First-principles data

crystal	space group	system	experimental value	functional	remark	result
CdHgTe2	#115	2 GPa	-	GGA-PBEsol	-	lattice constant a 4.540 Å; lattice constant c 6.399 Å; density 7.155 g/cm³; mean distance to the nearest neighbour 2.774 Å; shortest distance from Hg to its first shell of neighbours 2.782 Å; longest distance from Hg to its first shell of neighbours 2.782 Å
ReMo3S8	P-6m2	-	-	GFN1-xTB (tight binding)	doubtful: it relaxed to a cell whose proportions differ from the given one's by over 8%	bulk modulus 53 GPa
Sc2F3Br3	#146	-	-	vdW-DF-cx	doubtful	hole mass (harmonic mean over directions) 0.943 m_e
WMo2	#69	(001) biaxial strain, ε_∥ = +1.5%, ε_⊥ = 0	-	EAM (force field)	-	lowest optical phonon at the zone centre (negative if imaginary) 123.6 cm⁻¹
2H-WSSe	P63mc	-	-	GFN1-xTB (tight binding)	-	volume 17.8 Å³/atom
BaSrHf2O6	#123	uniaxial [010] strain of -1%	-	GGA-PBE	-	mean transverse strain 0.258 %
rock-salt TiC	-	2 GPa	TiC (Fm-3m) at ambient pressure: volume 10.13 Å³/atom (diffraction)	PET-MAD-S 1.6 (machine-learned potential)	-	volume 10.2 Å³/atom
TlYS2	#166	-	-	r²SCAN	-	lowest optical phonon at the zone centre (negative if imaginary) 47.23 cm⁻¹
ZrMoN2	#187	7.5 GPa	-	GGA-PBE	-	volume 10.8 Å³/atom
YAlO3	Pnma	-	-	HSE06@PBE	-	calculated smallest direct gap 7.702 eV
SnS	-	freestanding sheet, biaxial in-plane strain ε = -0.75%	-	LDA	-	calculated smallest direct gap 1.285 eV
PtPdSi	#6	-	-	AM05	-	calculated band gap 0.00 eV